First-principles data

Q: What does evGW0 give for GaAl2N3 (No. 36)?
A: The computed energy gap is 5.55 eV.
When GaAl2N3 (alloy, P63mc) is measured, the band gap is 4.87 eV (film, optical transmittance and reflectance).

Task: estimate the HSE result for hafnium tungstate (HfW2O8) (No. 28).
Answer: computed energy gap 1.83 eV

Task: estimate the HSE result for LiAlSi2O6 (C2/c).
Answer: computed energy gap 7.54 eV

Task: estimate the DD-r²SCANH with spin-orbit coupling result for GeS2 (Cmmm).
Answer: computed energy gap 2.81 eV
As measured, GeS2 (amorphous) has an optical gap of 3.07 eV.

Task: estimate the r²SCAN+rVV10 result for Ba2TaNbO6 (No. 225).
Answer: computed energy gap 0.00 eV

Task: estimate the HSE result for LiGaN (No. 164).
Answer: computed energy gap 2.24 eV

Task: estimate the HSE result for Cu9Sc5Se12 (No. 8).
Answer: computed energy gap 0.84 eV

Task: estimate the HSE result for CuAlSi2As4 (No. 82).
Answer: computed energy gap 1.42 eV

Q: What does HSE give for LiGaGeSi4As2 (No. 156)?
A: The computed energy gap is 0.22 eV.

Q: What does HSE give for HfGeBr4Cl2 (No. 8)?
A: The computed energy gap is 4.22 eV.

Q: What does HSE give for K3InP2 (No. 72)?
A: The computed energy gap is 1.51 eV.

Task: estimate the G0W0 with spin-orbit coupling result for ZnBe2Te3 (Imm2).
Answer: computed energy gap 2.86 eV

Q: What does r²SCAN+rVV10 give for TmScRh2Te2 (No. 122) (remark: 4f levels left out)?
A: The computed energy gap is 0.57 eV.

Q: What does HSE give for GaSbO4 (P-421m)?
A: The computed energy gap is 3.09 eV.

Task: estimate the HSE result for MgV2S4 (No. 58).
Answer: computed energy gap 1.46 eV

Task: estimate the GW (G0W0 from r²SCAN) result for GaAl3N4 (R3m) (start: r²SCAN).
Answer: computed energy gap 4.79 eV
Experiment gives GaAl3N4 (alloy, P63mc) a band gap of 5.2 eV (film, doped, 295 K, photoluminescence).

Task: estimate the HSE result for K2TlAsTe3 (No. 198).
Answer: computed energy gap 1.67 eV

Task: estimate the r²SCAN result for ScAlF6 (No. 149).
Answer: computed energy gap 7.35 eV

Q: What does HSE give for LiCuTe (No. 120)?
A: The computed energy gap is 2.02 eV.

Task: estimate the HSE result for LiSiBO4 (No. 82).
Answer: computed energy gap 8.59 eV

Q: What does HSE give for TmOCl (R-3m) (remark: 4f levels left out)?
A: The computed energy gap is 6.01 eV.

Task: estimate the HSE result for CsBaGaSnTe4 (No. 14).
Answer: computed energy gap 2.24 eV

Task: estimate the HSE result for Ge2SiN4 (No. 11).
Answer: computed energy gap 4.43 eV

Q: What does HSE06+D3 give for Ag2BeSiTe4 (I-42m)?
A: The computed energy gap is 0.88 eV.

Task: estimate the HSE result for Al5O6(NO2)(OH)2 (No. 2).
Answer: computed energy gap 4.50 eV

Task: estimate the r²SCAN+U result for trititanium pentoxide (Ti3O5) (No. 12).
Answer: computed energy gap 0.56 eV

Q: What does HSE give for KAgZnTe2 (Pnma)?
A: The computed energy gap is 1.42 eV.

Q: What does G0W0 with spin-orbit coupling give for Ba2SrAu2Al2O5 (No. 139)?
A: The computed energy gap is 1.66 eV.

Task: estimate the HSE result for copper aluminum disulfide (CuAlS2) (No. 122).
Answer: computed energy gap 2.89 eV
When CuAlS2 (chalcopyrite, I-42d) is measured, the band gap is 3.5 eV (298 K).

Q: What does r²SCAN give for Cu5Zn3FeS9 (No. 157)?
A: The computed energy gap is 0.00 eV.

Q: What does HSE give for Ca3YO4 (No. 139)?
A: The computed energy gap is 0.00 eV.

Task: estimate the HSE06+D3 result for TcP (F-43m).
Answer: computed energy gap 0.37 eV